Formula & Space group & Case & Method & Remark & Average volume per atom [Å^3/atom] & experiment \\
\hline
ordered Ta0.5Nb0.5N & Imm2 & - & DFT-PBE & - & 11.0 & - \\
IrNiSi & F-43m & - & DFT-r2SCAN & - & 13.9 & - \\
ordered Cd0.5Zn0.5S & P3m1 & - & PET-MAD-S 1.6 (machine-learned potential) & - & 22.4 & - \\
scheelite-type NaO4I & I41/a & - & PBEsol+D3 & - & 13.6 & volume = 14.18 Å³/atom (diffraction) \\
IrPtSi2 & Pmm2 & - & DFT-PBE & - & 14.3 & - \\
MgO4SiZn & Imma & biaxial ε_∥ = -0.8%, (001) plane & rigid-ion Morse (force field) & - & 9.8 & - \\
rock salt nickel(II) oxide & - & - & DFT (LDA) & not the ground state; doubtful: the cell isn't fully relaxed & 8.3 & volume = 9.12 Å³/atom (diffraction) \\
titanium carbide (TiC) & P6_3/mmc & biaxial ε_∥ = -1%, (10-10) plane & PET-OMat-S (machine-learned potential) & - & 12.1 & unstrained TiC (Fm-3m): volume = 10.13 Å³/atom (diffraction) \\
ordered CdS0.375Te0.625 & P3m1 & - & Stillinger-Weber (force field) & - & 30.3 & - \\
NiPtW2 & Pmm2 & - & DFT-r2SCAN & - & 14.3 & - \\
ordered ZnGeAs0.5P1.5 & C2 & - & MACE-MPA-0 (machine-learned potential) & - & 21.2 & - \\
La3N5Sc2 & C2/m & biaxial ε_∥ = +0.5%, (001) plane & MACE-MPA-0+D3(BJ) (machine-learned potential) & - & 15.3 & - \\